Simulation summary

| formula | symmetry | system | theory | remark | result | experiment |
|---|---|---|---|---|---|---|
| TiSe2 | R-3m | atomically thin sheet, 1L | MACE-MPA-0 (machine-learned potential) | doubtful: it includes the strain energy of another functional's geometry | heat of formation -1.1 eV atom⁻¹ | - |
| ScZrZn2 | P4/mmm | neutral Zn-on-Zr antisite, 32-atom cell, from the pure elements | LDA | doubtful: it includes the strain energy of another functional's geometry | formation energy 0.9 eV | - |
| FeVO4 | I-4m2 | Cl replacing O, substituted fraction x = 1/16 | rev-vdW-DF2 | doubtful | total magnetization of the cell 0.497 μB; largest on-site spin moment 3.660 μB | - |
| VRuPtNi | Pmmm | - | r2SCAN | - | length of lattice vector a 3.561 Å; lattice parameter b 3.719 Å; cell parameter along the c axis 3.917 Å | - |
| YNiSn | P31m | As substituting for Sn, 1 in 9 | r2SCAN+rVV10+SOC | doubtful: it includes the strain energy of another functional's geometry | ΔE_sub -0.3 eV | - |
| Sc4Al3N7 | Cm | neutral Sc vacancy (site 2 of 4), 42-atom cell | r2SCAN | - | average nearest-neighbor outward relaxation at the defect site 0.069 Å; maximum change in position of a host atom 0.147 Å | - |
| HfZr2NbN4 | R-3m | - | PET-OMat-S (machine-learned potential) | - | c44 170.4 GPa; Poisson's ratio from the Hill-averaged bulk and shear moduli 0.286; aggregate compressional wave velocity VP 6.816 km s⁻¹; aggregate shear-wave velocity VS 3.731 km s⁻¹; Debye temperature from elastic constants 545.2 K | - |
| Pt3SSe2Te3 | Cm | atomically thin sheet, 1L | HSE06 | doubtful: it includes the strain energy of another functional's geometry | heat of formation -0.4 eV atom⁻¹ | - |
| In2Al2AsSb3 | P-4m2 | - | M11 | - | computed maximum bandgap in the neighbourhood of the Fermi energy 4.592 eV; computed E_LUMO − E_HOMO 4.592 eV | - |
| Mn5FeC2 | Pmn2_1 | - | PBEsol | - | density 8.368 g/cm³; average distance from each atom to its closest neighbor 1.953 Å; length of lattice vector a 6.550 Å; lattice parameter b 4.898 Å; cell parameter along the c axis 4.386 Å; average distance from Mn to its 2 nearest neighbors 1.972 Å | - |
| orthorhombic inverse perovskite Sr3SiO | - | - | r2SCAN+rVV10 | - | mean atomic volume 25 A^3/atom | volume 25.54 Å³/atom (diffraction) |
| Ti5Ru6Al | Immm | neutral H in an interstitial position, calculated in a cell of 24 atoms | PBEsol | - | density of states N(E) averaged over approximately EF ± 0.4 eV 0.271 states/eV per atom | - |
| (0 1 0)-oriented LiP surface | P2_1/c | 4.9-Å-thick slab | HSEsol | - | electron affinity χ 4.0 eV | - |
| KTlCdSnTe4 | I222 | - | r2SCAN | - | mh* (harmonic average over directions) 0.666 m_e | - |
| (1 0 0)-oriented Mg2Si surface | P4/nmm | 8.3-Å-thick slab | r2SCAN+rVV10 | - | work function 3.6 eV | - |
| MgLa2Ni3Sb4 | P-4m2 | neutral Mg-on-Sb antisite (site 3 of 3), 30-atom cell | MS-B86bl | - | density of states N(E) averaged over approximately EF ± 0.4 eV 0.402 states/eV per atom | - |